Relaxed structures from a DFT study of P on Bi's site in Bi2Te3 (R-3m)

They can include metastable forms and reference structures, such as a clean host or a free molecule. Learned potentials proposed many of the starting structures, and made any amorphous part.

A periodic cell (Bi19PTe30), relaxed in r2SCAN+rVV10 with forces of up to 0.16 eV/Å left:
50
Lattice="-10.9873 3.8061 0 -2.1975 6.3435 -10.4599 -2.1975 -8.8809 -10.4599" pbc="T T T"
Te -4.388 -2.528 -20.89
Bi -8.736 -0.003 -18.952
Bi -13.178 0 -18.826
Te -10.966 -1.257 -17.098
Te -6.617 -1.309 -17.137
Te -13.199 2.542 -17.137
Te -13.161 -2.495 -14.269
Te -8.771 -2.484 -14.267
Te -4.374 -2.485 -14.293
Te -13.199 5.133 -14.272
Te -10.924 1.335 -14.248
Te -6.584 1.308 -14.238
Te -8.794 5.109 -14.238
Bi -13.167 0.026 -12.579
Bi -10.974 -3.788 -12.522
Bi -6.585 -3.797 -12.546
Bi -8.738 -0.012 -12.451
Bi -4.403 0.016 -12.508
Bi -11.049 3.807 -12.469
Bi -6.583 3.836 -12.535
Bi -13.191 7.635 -12.52
Te -8.79 -5.077 -10.472
Te -4.397 -5.022 -10.479
Te -10.997 -1.272 -10.465
Te -6.536 -1.317 -10.458
Te -4.4 2.528 -10.46
Te -2.249 -1.282 -10.448
Te -8.798 2.547 -10.419
Te -10.98 6.342 -10.419
Te -6.592 6.351 -10.438
Bi -2.25 -6.355 -8.471
Bi -8.769 -2.517 -8.459
Bi -6.631 1.185 -8.46
Bi -2.179 1.205 -8.481
Bi -11.049 1.295 -8.459
Bi -4.393 5.024 -8.37
Bi -8.776 5.081 -8.349
P -4.408 -2.521 -8.117
Te -6.39 -3.707 -6.797
Te -2.473 -3.696 -6.778
Te -4.412 -0.318 -6.764
Te -8.856 -0.038 -6.688
Te -2.217 3.723 -6.656
Te -11.011 3.761 -6.663
Te -6.595 3.707 -6.649
Te -2.171 -1.217 -3.762
Te -4.358 2.536 -3.816
Te -8.77 2.575 -3.802
Bi -6.578 1.28 -2.058
Bi -2.182 1.364 -1.964

A periodic cell (Bi19PTe30, charge +2), relaxed in r2SCAN+rVV10 with forces of up to 0.11 eV/Å left:
50
Lattice="-10.9873 3.8061 0 -2.1975 6.3435 -10.4599 -2.1975 -8.8809 -10.4599" pbc="T T T"
Te -4.39 -2.507 -20.825
Bi -8.778 -0.025 -18.922
Bi -13.154 -0.055 -18.798
Te -6.613 -1.296 -17.113
Te -13.213 2.518 -17.136
Te -10.964 -1.242 -17.04
Te -13.172 -2.494 -14.258
Te -8.777 -2.482 -14.293
Te -4.389 -2.474 -14.306
Te -10.935 1.343 -14.27
Te -13.235 5.159 -14.317
Te -6.608 1.339 -14.228
Te -8.768 5.099 -14.205
Bi -6.6 -3.807 -12.559
Bi -13.192 0.047 -12.563
Bi -11.114 3.853 -12.588
Bi -10.966 -3.76 -12.518
Bi -8.793 -0.031 -12.518
Bi -4.455 0.002 -12.52
Bi -6.561 3.832 -12.473
Bi -13.142 7.578 -12.513
Te -8.798 -5.081 -10.465
Te -6.558 -1.328 -10.452
Te -2.268 -1.276 -10.457
Te -11.044 -1.245 -10.479
Te -4.429 -4.959 -10.425
Te -4.361 2.531 -10.412
Te -10.945 6.326 -10.385
Te -6.57 6.337 -10.416
Te -8.74 2.527 -10.34
P -4.633 -2.695 -8.629
Bi -2.237 -6.545 -8.52
Bi -8.854 -2.517 -8.485
Bi -6.75 1.276 -8.506
Bi -11.066 1.351 -8.451
Bi -2.105 1.194 -8.43
Bi -4.405 4.981 -8.315
Bi -8.729 5.136 -8.305
Te -6.444 -3.696 -6.936
Te -2.713 -3.198 -6.764
Te -4.056 -0.749 -6.726
Te -8.863 -0.026 -6.691
Te -6.605 3.7 -6.619
Te -2.198 3.704 -6.614
Te -10.927 3.778 -6.631
Te -4.349 2.52 -3.826
Te -8.751 2.564 -3.765
Te -2.11 -1.163 -3.658
Bi -6.548 1.286 -2.021
Bi -2.189 1.374 -1.981

A periodic cell (Bi19PTe30, charge -2), relaxed in r2SCAN+rVV10 with forces of up to 0.16 eV/Å left:
50
Lattice="-10.9873 3.8061 0 -2.1975 6.3435 -10.4599 -2.1975 -8.8809 -10.4599" pbc="T T T"
Bi -8.753 -0.042 -18.957
Bi -13.183 0.005 -18.906
Te -6.621 -1.355 -17.159
Te -10.991 -1.267 -17.155
Te -13.164 2.501 -17.151
Te -4.353 -2.562 -14.255
Te -13.157 -2.496 -14.259
Te -13.2 5.063 -14.252
Te -8.806 5.089 -14.269
Te -8.752 -2.527 -14.237
Te -6.56 1.214 -14.231
Te -10.895 1.285 -14.21
Bi -6.546 -3.906 -12.558
Bi -10.986 -3.82 -12.545
Bi -13.141 0.036 -12.517
Bi -4.39 -0.013 -12.504
Bi -6.565 3.86 -12.548
Bi -13.253 7.632 -12.53
Bi -8.67 -0.065 -12.401
Bi -11.038 3.758 -12.428
Te -8.773 -5.082 -10.479
Te -4.425 2.497 -10.472
Te -11.015 6.338 -10.468
Te -6.607 6.3 -10.514
Te -4.38 -4.928 -10.355
Te -10.966 -1.315 -10.429
Te -6.514 -1.329 -10.432
Te -2.237 -1.303 -10.426
Te -8.799 2.519 -10.419
Bi -8.691 -2.54 -8.462
Bi -11.047 1.269 -8.466
Bi -2.212 -6.394 -8.438
Bi -4.413 5.014 -8.44
Bi -8.834 5.064 -8.426
Bi -6.537 1.153 -8.319
Bi -2.301 1.214 -8.304
P -4.361 -2.846 -8.179
Te -6.303 -3.79 -6.819
Te -2.467 -3.785 -6.782
Te -8.845 -0.066 -6.659
Te -11.037 3.749 -6.651
Te -6.646 3.761 -6.693
Te -2.202 3.804 -6.675
Te -4.417 0.124 -6.447
Te -4.404 2.516 -3.928
Te -2.198 -1.21 -3.769
Te -8.804 2.553 -3.829
Bi -6.625 1.227 -2.099
Bi -2.244 1.526 -1.96
Te -0.036 -0.021 -0.036

A periodic cell (Bi19PTe30, charge -1, atomic moments summing to 0.6 μB), relaxed in r2SCAN+rVV10 with forces of up to 0.15 eV/Å left:
50
Lattice="-10.9873 3.8061 0 -2.1975 6.3435 -10.4599 -2.1975 -8.8809 -10.4599" pbc="T T T"
Bi -8.757 -0.051 -18.951
Bi -13.187 -0.009 -18.864
Te -10.986 -1.28 -17.128
Te -6.619 -1.339 -17.145
Te -13.173 2.518 -17.137
Te -13.162 -2.493 -14.263
Te -8.765 -2.502 -14.251
Te -4.358 -2.509 -14.275
Te -13.192 5.101 -14.26
Te -8.791 5.097 -14.259
Te -10.904 1.31 -14.228
Te -6.58 1.262 -14.233
Bi -10.987 -3.809 -12.532
Bi -6.576 -3.828 -12.536
Bi -13.149 0.046 -12.538
Bi -4.387 -0.001 -12.5
Bi -6.582 3.826 -12.542
Bi -13.221 7.611 -12.522
Bi -8.706 -0.043 -12.415
Bi -11.023 3.776 -12.433
Te -8.782 -5.08 -10.475
Te -4.412 2.51 -10.456
Te -6.602 6.314 -10.47
Te -2.21 6.33 -10.463
Te -4.386 -5.026 -10.437
Te -10.98 -1.297 -10.444
Te -6.521 -1.323 -10.444
Te -2.24 -1.295 -10.436
Te -8.803 2.531 -10.426
Te -10.997 6.345 -10.448
Bi -8.723 -2.535 -8.462
Bi -11.04 1.269 -8.463
Bi -2.224 -6.397 -8.45
Bi -4.406 5.01 -8.403
Bi -8.817 5.051 -8.393
Bi -6.544 1.164 -8.332
Bi -2.275 1.192 -8.345
P -4.388 -2.825 -8.221
Te -6.34 -3.777 -6.822
Te -2.474 -3.766 -6.796
Te -8.842 -0.06 -6.666
Te -6.623 3.742 -6.655
Te -2.211 3.774 -6.655
Te -4.41 -0.037 -6.584
Te -11.031 3.736 -6.648
Te -2.191 -1.238 -3.79
Te -8.786 2.56 -3.808
Te -4.378 2.555 -3.837
Bi -6.61 1.244 -2.063
Bi -2.209 1.396 -1.999

A periodic cell (Bi19PTe30, charge -1, atomic moments summing to 0.6 μB), relaxed in r2SCAN+rVV10 with forces of up to 0.14 eV/Å left:
50
Lattice="-10.9873 3.8061 0 -2.1975 6.3435 -10.4599 -2.1975 -8.8809 -10.4599" pbc="T T T"
Bi -13.186 -0.007 -18.853
Bi -8.765 -0.032 -18.946
Te -13.191 2.515 -17.155
Te -10.998 -1.285 -17.12
Te -6.633 -1.327 -17.147
Te -13.179 -2.512 -14.264
Te -8.784 -2.501 -14.266
Te -4.392 -2.516 -14.296
Te -13.209 5.105 -14.259
Te -10.942 1.313 -14.234
Te -6.602 1.283 -14.243
Te -8.833 5.104 -14.244
Bi -13.179 0.024 -12.568
Bi -10.992 -3.807 -12.536
Bi -6.591 -3.828 -12.546
Bi -4.418 -0.002 -12.527
Bi -6.62 3.839 -12.543
Bi -13.236 7.627 -12.528
Bi -8.734 -0.035 -12.437
Bi -11.086 3.769 -12.442
Te -8.797 -5.085 -10.48
Te -4.412 -5.028 -10.462
Te -11.011 -1.288 -10.459
Te -6.553 -1.323 -10.472
Te -4.435 2.519 -10.472
Te -6.617 6.326 -10.454
Te -2.216 6.331 -10.454
Te -2.265 -1.29 -10.449
Te -8.825 2.533 -10.429
Te -11.007 6.339 -10.442
Bi -2.24 -6.38 -8.456
Bi -8.766 -2.529 -8.472
Bi -2.231 1.219 -8.451
Bi -11.066 1.267 -8.465
Bi -6.615 1.193 -8.432
Bi -4.409 5.015 -8.4
Bi -8.815 5.056 -8.369
P -4.4 -2.562 -7.949
Te -2.43 -3.78 -6.754
Te -6.406 -3.75 -6.792
Te -4.436 -0.176 -6.718
Te -8.864 -0.051 -6.696
Te -11.049 3.749 -6.669
Te -6.621 3.72 -6.66
Te -2.225 3.749 -6.662
Te -2.211 -1.22 -3.774
Te -4.39 2.522 -3.838
Te -8.799 2.559 -3.809
Bi -6.616 1.248 -2.064
Bi -2.218 1.383 -1.972

A periodic cell (Bi19PTe30, charge -2), relaxed in r2SCAN+rVV10:
50
Lattice="-10.9873 3.8061 0 -2.1975 6.3435 -10.4599 -2.1975 -8.8809 -10.4599" pbc="T T T"
Bi -8.819 -0.073 -19.002
Bi -13.217 0.099 -18.899
Te -11.015 -1.249 -17.184
Te -13.094 2.52 -17.162
Te -6.701 -1.31 -17.127
Te -13.162 -2.455 -14.316
Te -4.319 -2.458 -14.287
Te -8.847 -2.438 -14.259
Te -6.543 1.208 -14.171
Te -10.847 1.3 -14.163
Te -8.756 5.065 -14.236
Te -13.101 5.084 -14.144
Bi -6.581 -3.817 -12.613
Bi -11.02 -3.771 -12.534
Bi -13.128 0.052 -12.544
Bi -6.567 3.764 -12.538
Bi -4.335 -0.034 -12.417
Bi -13.178 7.666 -12.424
Bi -8.719 -0.078 -12.316
Bi -10.991 3.751 -12.34
Te -4.483 -5.158 -10.727
Te -2.249 -8.782 -10.459
Te -8.789 -5.033 -10.522
Te -6.592 6.308 -10.505
Te -10.966 6.359 -10.459
Te -10.991 -1.284 -10.36
Te -6.47 -1.339 -10.428
Te -13.153 2.483 -10.391
Te -4.37 2.521 -10.413
Te -8.757 2.498 -10.348
Bi -8.699 -2.569 -8.422
Bi -8.788 5.071 -8.398
Bi -4.375 5.058 -8.432
Bi -6.478 1.13 -8.29
Bi -2.268 1.184 -8.303
Bi -10.961 1.266 -8.322
Bi -2.522 -5.962 -8.223
P -3.997 -3.571 -8.036
Te -6.227 -3.924 -6.784
Te -6.6 3.78 -6.665
Te -2.202 3.829 -6.675
Te -8.756 -0.096 -6.602
Te -4.355 -0.082 -6.583
Te -10.972 3.787 -6.609
Te -2.149 -3.717 -6.237
Te -4.425 2.584 -3.913
Te -2.154 -1.317 -3.814
Te -8.787 2.59 -3.788
Bi -2.251 1.355 -2.159
Bi -6.611 1.234 -2.073

A periodic cell (Bi19PTe30, charge -2), relaxed in r2SCAN+rVV10 with forces of up to 0.22 eV/Å left:
50
Lattice="-10.9873 3.8061 0 -2.1975 6.3435 -10.4599 -2.1975 -8.8809 -10.4599" pbc="T T T"
Bi -8.765 -0.051 -18.953
Bi -13.156 0.019 -18.894
Te -10.988 -1.278 -17.154
Te -6.604 -1.34 -17.171
Te -13.136 2.512 -17.163
Te -13.154 -2.497 -14.266
Te -8.752 -2.503 -14.257
Te -4.359 -2.53 -14.291
Te -6.574 1.252 -14.255
Te -13.195 5.093 -14.271
Te -10.925 1.293 -14.221
Bi -10.972 -3.805 -12.553
Bi -6.625 3.875 -12.558
Bi -13.25 7.653 -12.555
Bi -6.541 -3.815 -12.514
Bi -13.15 0.041 -12.545
Bi -4.395 0.014 -12.536
Bi -8.671 -0.039 -12.42
Bi -11.089 3.762 -12.431
Te -8.764 -5.067 -10.492
Te -6.515 -1.28 -10.452
Te -2.25 -1.28 -10.45
Te -8.839 2.537 -10.451
Te -4.432 2.529 -10.507
Te -6.613 6.303 -10.522
Te -11.008 6.372 -10.501
Te -4.381 -5.024 -10.446
Te -10.963 -1.297 -10.447
Bi -8.673 -2.538 -8.473
Bi -11.076 1.249 -8.466
Bi -4.396 5.042 -8.454
Bi -2.173 -6.393 -8.444
Bi -6.556 1.242 -8.382
Bi -2.28 1.275 -8.399
Bi -8.845 5.068 -8.434
P -4.368 -2.656 -7.659
Te -6.365 -3.866 -6.734
Te -2.386 -3.895 -6.686
Te -8.836 -0.046 -6.698
Te -11.057 3.762 -6.694
Te -6.648 3.809 -6.7
Te -2.185 3.839 -6.696
Te -4.412 0.21 -6.585
Te -6.623 -1.23 -3.83
Te -2.223 -1.201 -3.807
Te -8.799 2.573 -3.843
Te -4.378 2.602 -3.837
Bi -6.625 1.239 -2.11
Bi -2.217 1.446 -1.976
Te -10.995 3.774 -0.054

A periodic cell (Bi37PTe57), relaxed in r2SCAN+rVV10:
95
Lattice="-4.3949 10.1496 -10.4599 -15.3822 3.8061 0 -4.3949 12.687 10.4599" pbc="T T T"
Bi -17.598 12.679 -8.441
Bi -13.211 12.687 -8.432
Bi -8.807 12.652 -8.45
Te -13.147 15.249 -6.77
Te -8.797 15.213 -6.784
Te -4.397 7.597 -6.744
Te -15.386 11.401 -6.74
Te -10.996 11.409 -6.745
Te -6.597 11.404 -6.749
Te -17.574 15.221 -6.743
Te -17.579 10.139 -3.756
Te -13.179 10.153 -3.761
Te -4.388 10.156 -3.774
Te -15.369 13.973 -3.756
Te -17.572 17.782 -3.752
Te -13.17 17.78 -3.773
Te -10.99 6.348 -3.744
Te -6.587 6.347 -3.748
Te -8.791 10.163 -3.745
Te -10.966 13.964 -3.734
Te -6.611 13.971 -3.746
Te -8.783 17.781 -3.721
Bi -8.773 5.088 -2.052
Bi -15.358 8.886 -2.062
Bi -10.969 8.885 -2.054
Bi -6.577 8.888 -2.071
Bi -17.554 12.677 -2.088
Bi -13.159 12.703 -2.082
Bi -19.774 16.51 -2.085
Bi -10.992 16.508 -2.087
Bi -17.575 20.318 -2.059
Bi -13.15 20.284 -2.062
Bi -13.17 5.089 -2.022
Bi -4.38 5.163 -1.977
Bi -8.715 12.653 -1.974
Bi -15.441 16.465 -1.987
Bi -6.582 16.501 -2.035
Bi -8.765 20.317 -2.004
Te -17.608 15.206 -0.066
Te -0.006 0.013 0.008
Te -10.984 3.809 -0.005
Te -6.593 3.822 -0.002
Te -2.196 3.827 0.003
Te -13.191 7.616 -0.015
Te -8.787 7.616 -0.034
Te -4.399 7.661 -0.04
Te -15.384 11.399 -0.042
Te -10.976 11.409 -0.002
Te -6.549 11.384 -0.036
Te -13.201 15.208 -0.007
Te -8.792 15.206 0.013
Te -19.783 19.024 -0.03
Te -15.411 19.033 -0.006
Te -10.986 19.021 0.002
Te -21.983 22.832 -0.001
Te -17.58 22.834 -0.001
Te -13.2 22.825 0
Bi -6.555 6.338 1.933
Bi -17.657 10.159 1.933
Bi -8.779 10.178 1.936
Bi -6.638 13.882 1.929
Bi -15.446 13.981 1.921
Bi -17.58 17.694 1.922
Bi -10.986 6.346 2.024
Bi -15.397 6.353 2.032
Bi -13.215 10.137 2.031
Bi -11.036 13.937 2.034
Bi -8.789 17.732 2.034
Bi -13.189 17.759 2.015
Bi -19.794 21.537 2.026
Bi -11.003 21.549 2.011
Bi -15.42 21.552 2.035
P -4.449 10.121 2.3
Te -6.359 9.01 3.619
Te -17.853 12.832 3.573
Te -19.788 16.169 3.569
Te -15.427 8.911 3.702
Te -10.95 8.889 3.691
Te -13.254 12.681 3.696
Te -8.798 12.666 3.686
Te -6.584 16.415 3.699
Te -15.394 16.469 3.671
Te -11.002 16.479 3.721
Te -17.608 20.225 3.696
Te -13.193 20.282 3.717
Te -10.973 11.423 6.716
Te -6.59 11.437 6.743
Te -15.41 11.451 6.718
Te -13.185 15.23 6.727
Te -8.792 15.247 6.738
Te -19.78 19.003 6.712
Te -17.577 15.236 6.755
Bi -15.36 13.974 8.446
Bi -10.951 13.958 8.403
Bi -6.602 13.971 8.414

A periodic cell (Bi37PTe57, charge -1, atomic moments summing to 0.6 μB), relaxed in r2SCAN+rVV10:
95
Lattice="-4.3949 10.1496 -10.4599 -15.3822 3.8061 0 -4.3949 12.687 10.4599" pbc="T T T"
Bi -8.799 12.634 -8.459
Bi -17.602 12.686 -8.446
Bi -13.204 12.688 -8.447
Te -10.989 11.412 -6.751
Te -6.59 11.397 -6.751
Te -13.157 15.233 -6.76
Te -8.789 15.178 -6.772
Te -4.398 7.602 -6.746
Te -15.385 11.417 -6.745
Te -17.572 15.225 -6.741
Te -10.979 6.35 -3.736
Te -6.577 6.366 -3.719
Te -17.567 10.178 -3.717
Te -13.163 10.155 -3.733
Te -8.775 10.174 -3.715
Te -4.372 10.169 -3.731
Te -10.955 13.946 -3.701
Te -15.356 13.969 -3.72
Te -6.595 13.969 -3.716
Te -13.168 17.747 -3.75
Te -17.56 17.767 -3.727
Te -8.777 17.755 -3.704
Bi -13.178 20.249 -2.053
Bi -13.179 5.087 -2.039
Bi -8.764 5.078 -2.046
Bi -4.369 5.215 -1.955
Bi -15.359 8.869 -2.048
Bi -10.955 8.882 -2.037
Bi -6.567 8.917 -2.024
Bi -17.534 12.715 -2.022
Bi -13.143 12.694 -2.049
Bi -19.751 16.518 -2.048
Bi -10.965 16.481 -2.044
Bi -6.575 16.494 -1.998
Bi -17.549 20.31 -2.037
Bi -8.786 20.311 -2.024
Bi -8.688 12.662 -1.927
Bi -15.426 16.467 -1.948
Te -15.38 3.811 -0.004
Te -10.987 3.812 -0.009
Te -6.591 3.773 -0.028
Te -2.185 3.788 -0.017
Te -13.179 7.609 -0.009
Te -8.774 7.607 -0.017
Te -4.39 7.659 0.014
Te -15.374 11.403 -0.002
Te -10.955 11.398 0.023
Te -6.53 11.398 0.007
Te -17.605 15.231 -0.015
Te -13.195 15.198 0.031
Te -8.798 15.216 0.021
Te -19.773 19.029 0.003
Te -15.378 19.049 -0.016
Te -10.992 19.023 0.001
Te -21.976 22.836 0.008
Te -17.581 22.834 -0.003
Te -13.176 22.822 -0.029
Bi -6.567 6.284 1.95
Bi -15.463 13.967 1.946
Bi -15.392 6.34 2.02
Bi -10.984 6.352 2.024
Bi -17.621 10.107 1.955
Bi -13.185 10.14 2.046
Bi -8.726 10.177 1.963
Bi -8.798 17.731 2.033
Bi -13.218 17.75 2.022
Bi -11.002 21.54 2.002
Bi -19.788 21.561 2.027
Bi -15.414 21.555 2.019
Bi -10.999 13.933 2.054
Bi -6.538 13.901 2.071
Bi -17.675 17.709 2.085
P -4.446 9.852 2.273
Te -6.343 8.9 3.632
Te -17.859 12.743 3.584
Te -15.403 8.891 3.711
Te -10.93 8.885 3.701
Te -13.237 12.681 3.707
Te -8.771 12.653 3.734
Te -15.404 16.464 3.711
Te -11.001 16.479 3.728
Te -6.594 16.481 3.729
Te -17.577 20.302 3.727
Te -13.19 20.286 3.711
Te -19.775 16.473 3.752
Te -15.404 11.436 6.742
Te -10.983 11.391 6.706
Te -6.578 11.405 6.719
Te -17.578 15.226 6.737
Te -13.183 15.225 6.724
Te -8.79 15.243 6.731
Te -19.776 19.035 6.702
Bi -15.365 13.967 8.441
Bi -10.932 13.957 8.38
Bi -6.613 13.958 8.389

A periodic cell (Bi37PTe57), relaxed in r2SCAN+rVV10:
95
Lattice="-4.3949 10.1496 -10.4599 -15.3822 3.8061 0 -4.3949 12.687 10.4599" pbc="T T T"
Bi -17.586 12.688 -8.427
Bi -13.198 12.694 -8.416
Bi -8.797 12.664 -8.429
Te -4.397 7.606 -6.709
Te -15.387 11.406 -6.71
Te -10.998 11.414 -6.707
Te -6.597 11.418 -6.708
Te -17.572 15.236 -6.71
Te -8.797 15.23 -6.742
Te -13.151 15.267 -6.733
Te -10.992 6.333 -3.777
Te -6.587 6.33 -3.782
Te -17.581 10.129 -3.79
Te -13.177 10.139 -3.796
Te -4.389 10.146 -3.813
Te -8.792 10.155 -3.78
Te -15.372 13.961 -3.796
Te -10.964 13.951 -3.773
Te -6.609 13.962 -3.781
Te -17.575 17.772 -3.794
Te -13.166 17.776 -3.795
Te -8.787 17.765 -3.756
Bi -8.786 5.076 -2.065
Bi -15.37 8.876 -2.076
Bi -10.981 8.876 -2.066
Bi -6.588 8.881 -2.089
Bi -17.569 12.672 -2.1
Bi -13.17 12.698 -2.101
Bi -19.782 16.5 -2.102
Bi -11.001 16.496 -2.104
Bi -17.587 20.31 -2.074
Bi -13.167 20.284 -2.071
Bi -13.182 5.079 -2.036
Bi -4.391 5.147 -1.993
Bi -8.727 12.65 -1.986
Bi -15.449 16.462 -2.011
Bi -6.596 16.493 -2.049
Bi -8.773 20.306 -2.02
Te -17.606 15.205 -0.067
Te -0.005 0.01 0.007
Te -10.985 3.81 -0.003
Te -6.596 3.82 0
Te -2.196 3.819 0.002
Te -13.191 7.617 -0.015
Te -8.784 7.617 -0.036
Te -4.392 7.661 -0.042
Te -15.381 11.404 -0.042
Te -10.981 11.408 -0.003
Te -6.546 11.39 -0.04
Te -13.205 15.212 -0.012
Te -8.796 15.207 0.013
Te -19.782 19.022 -0.033
Te -15.409 19.024 -0.011
Te -10.988 19.022 0
Te -21.98 22.831 -0.001
Te -17.581 22.835 -0.001
Te -13.202 22.828 0.003
Bi -6.541 6.349 1.949
Bi -17.644 10.164 1.946
Bi -8.764 10.19 1.945
Bi -6.627 13.893 1.943
Bi -15.437 13.99 1.936
Bi -17.576 17.694 1.94
Bi -15.386 6.36 2.048
Bi -10.975 6.359 2.035
Bi -13.205 10.148 2.043
Bi -11.025 13.944 2.045
Bi -8.781 17.74 2.048
Bi -13.181 17.764 2.033
Bi -19.778 21.54 2.036
Bi -15.409 21.554 2.046
Bi -10.993 21.557 2.028
P -4.419 10.14 2.334
Te -6.355 9.023 3.631
Te -17.835 12.829 3.62
Te -19.786 16.197 3.62
Te -15.424 8.924 3.736
Te -10.948 8.906 3.726
Te -13.256 12.696 3.73
Te -8.798 12.68 3.72
Te -6.583 16.431 3.733
Te -15.4 16.48 3.709
Te -17.606 20.232 3.732
Te -10.999 16.485 3.757
Te -13.195 20.295 3.755
Te -15.416 11.442 6.681
Te -10.983 11.418 6.678
Te -6.588 11.418 6.709
Te -17.574 15.225 6.717
Te -13.188 15.216 6.69
Te -8.791 15.229 6.7
Te -19.782 18.987 6.678
Bi -15.373 13.967 8.432
Bi -10.967 13.951 8.389
Bi -6.612 13.957 8.399

A periodic cell (Bi37PTe57, charge -1, atomic moments summing to 0.6 μB), relaxed in r2SCAN+rVV10:
95
Lattice="-4.3949 10.1496 -10.4599 -15.3822 3.8061 0 -4.3949 12.687 10.4599" pbc="T T T"
Bi -8.789 12.641 -8.444
Bi -17.589 12.694 -8.431
Bi -13.193 12.691 -8.43
Te -4.399 7.615 -6.711
Te -15.383 11.43 -6.707
Te -10.988 11.417 -6.716
Te -6.59 11.41 -6.714
Te -17.57 15.234 -6.708
Te -13.157 15.245 -6.719
Te -8.79 15.188 -6.736
Te -10.979 6.34 -3.771
Te -6.575 6.358 -3.757
Te -13.165 10.146 -3.769
Te -17.572 10.163 -3.754
Te -4.373 10.156 -3.766
Te -15.362 13.954 -3.753
Te -13.166 17.733 -3.764
Te -17.561 17.758 -3.765
Te -8.772 10.161 -3.749
Te -10.951 13.932 -3.742
Te -6.593 13.956 -3.746
Te -8.783 17.735 -3.736
Bi -13.189 5.082 -2.051
Bi -8.772 5.074 -2.06
Bi -15.372 8.865 -2.062
Bi -10.967 8.875 -2.05
Bi -13.154 12.689 -2.067
Bi -19.76 16.509 -2.059
Bi -10.976 16.465 -2.055
Bi -13.189 20.246 -2.062
Bi -17.565 20.306 -2.054
Bi -4.381 5.199 -1.97
Bi -6.576 8.91 -2.038
Bi -17.549 12.706 -2.033
Bi -15.434 16.463 -1.969
Bi -6.587 16.485 -2.011
Bi -8.799 20.3 -2.043
Bi -8.7 12.652 -1.939
Te -15.38 3.809 -0.005
Te -10.984 3.811 -0.009
Te -6.591 3.777 -0.024
Te -2.187 3.781 -0.018
Te -13.18 7.612 -0.007
Te -8.773 7.608 -0.018
Te -4.386 7.652 0.013
Te -15.372 11.407 0
Te -10.96 11.398 0.027
Te -6.527 11.404 0.003
Te -17.604 15.226 -0.015
Te -13.205 15.2 0.03
Te -8.798 15.214 0.023
Te -19.771 19.032 0.003
Te -15.385 19.037 -0.021
Te -10.994 19.021 0
Te -21.975 22.837 0.006
Te -17.58 22.834 -0.005
Te -13.177 22.822 -0.029
Bi -15.382 6.347 2.037
Bi -6.556 6.294 1.972
Bi -10.97 6.358 2.039
Bi -17.611 10.111 1.971
Bi -8.713 10.184 1.975
Bi -15.459 13.975 1.964
Bi -8.787 17.743 2.048
Bi -13.209 17.757 2.038
Bi -10.994 21.549 2.017
Bi -19.777 21.572 2.038
Bi -15.401 21.558 2.03
Bi -13.18 10.148 2.064
Bi -10.993 13.943 2.068
Bi -6.528 13.915 2.083
Bi -17.657 17.714 2.09
P -4.413 9.869 2.294
Te -6.333 8.922 3.638
Te -17.847 12.74 3.633
Te -10.93 8.894 3.738
Te -13.241 12.692 3.746
Te -15.404 8.898 3.751
Te -8.771 12.666 3.761
Te -19.774 16.493 3.784
Te -15.405 16.477 3.75
Te -11 16.493 3.765
Te -6.594 16.499 3.762
Te -17.577 20.314 3.755
Te -13.191 20.3 3.752
Te -15.413 11.426 6.696
Te -10.985 11.386 6.672
Te -6.581 11.388 6.682
Te -17.583 15.219 6.699
Te -13.182 15.216 6.688
Te -8.786 15.228 6.693
Te -19.77 19.029 6.666
Bi -15.377 13.961 8.42
Bi -10.946 13.953 8.372
Bi -6.618 13.951 8.367

A periodic cell (Bi19PTe30), relaxed in HSE06 with forces of up to 0.20 eV/Å left:
50
Lattice="-10.9873 3.8061 0 -2.1975 6.3435 -10.4599 -2.1975 -8.8809 -10.4599" pbc="T T T"
Te -4.389 -2.521 -20.888
Bi -8.729 -0.004 -18.958
Bi -13.177 -0.006 -18.832
Te -6.614 -1.313 -17.171
Te -13.203 2.536 -17.177
Te -10.964 -1.262 -17.133
Te -4.374 -2.481 -14.264
Te -13.16 -2.488 -14.241
Te -8.767 -2.486 -14.233
Te -10.93 1.325 -14.198
Te -6.589 1.309 -14.207
Te -13.188 5.13 -14.222
Te -8.795 5.105 -14.202
Bi -13.173 0.028 -12.571
Bi -10.976 -3.785 -12.517
Bi -6.581 -3.784 -12.533
Bi -4.408 0.017 -12.502
Bi -11.048 3.801 -12.46
Bi -6.581 3.838 -12.534
Bi -13.198 7.639 -12.518
Bi -8.734 -0.016 -12.444
Te -8.788 -5.077 -10.469
Te -4.395 -5.038 -10.485
Te -10.993 -1.273 -10.459
Te -6.549 -1.307 -10.467
Te -2.237 -1.271 -10.455
Te -4.401 2.524 -10.459
Te -8.801 2.54 -10.416
Te -10.985 6.338 -10.418
Te -6.59 6.358 -10.437
Bi -2.252 -6.359 -8.477
Bi -8.764 -2.518 -8.463
Bi -6.634 1.178 -8.471
Bi -2.179 1.201 -8.489
Bi -11.052 1.297 -8.464
Bi -4.389 5.019 -8.377
Bi -8.777 5.078 -8.358
P -4.405 -2.525 -8.13
Te -6.362 -3.693 -6.827
Te -2.494 -3.69 -6.808
Te -4.419 -0.335 -6.793
Te -8.856 -0.039 -6.723
Te -6.594 3.704 -6.689
Te -2.216 3.722 -6.685
Te -11.013 3.762 -6.698
Te -8.772 2.577 -3.772
Te -4.361 2.559 -3.773
Te -2.172 -1.214 -3.731
Bi -6.58 1.281 -2.059
Bi -2.182 1.373 -1.962
